r2SCAN gives AuK3SeS [No. 161] a volume per atom of 33.2 Å^3/atom.
Experimentally, unstrained PdTe2 (P-3m1) has a volume of 23.90 Å³/atom (113 K, diffraction). SevenNet-l3i5 (machine-learned potential) gives CdI2-type palladium ditelluride (under uniaxial strain of +2% in the [11-20] direction) a volume per atom of 25.4 Å^3/atom.
vdW-DF3-opt1 predicts that AlRuSc2 [No. 225] has a D(E) averaged from about 0.2 eV below to about 0.2 eV above EF of 0.549 states/eV per atom and an average electron speed at the Fermi level of 4.714 10⁵ m/s.
HSE06 predicts that InZrLiCa [No. 216] has a lowest optical phonon frequency at Γ (imaginary shown as negative) of 125.6 1/cm.
PBEsol gives ZnMgSr2 [No. 123] (remark: without LO-TO splitting) a highest-frequency Γ mode without LO–TO splitting of 166 1/cm.
SCAN+rVV10 gives PbAlP [No. 160] a heat of formation of -0.26 eV/atom.
HSE06 predicts that TlPbNaBr6 [No. 149] has a volume per atom of 35.1 Å^3/atom.
r2SCAN+SOC gives In2Ga3As3Bi2 [No. 160] a heat of formation of -0.18 eV/atom.
LDA gives boron monoselenide (BSe) [No. 166] (biaxially strained by +2% in the (0001) plane) a volume per atom of 16.1 Å^3/atom.
r2SCAN gives hexagonal close-packed iridium a lowest optical phonon frequency at Γ (imaginary shown as negative) of 124.5 1/cm.
PBEsol predicts that RuAl2 [Fddd] (-1% biaxial strain in the (100) plane) (remark: without LO-TO splitting) has a highest-frequency Γ mode without LO–TO splitting of 479 1/cm.
PBEsol predicts that beta-zinc molybdate (under uniaxial strain of -1.5% in the [001] direction) has a lowest optical phonon frequency at Γ (imaginary shown as negative) of 91.89 1/cm.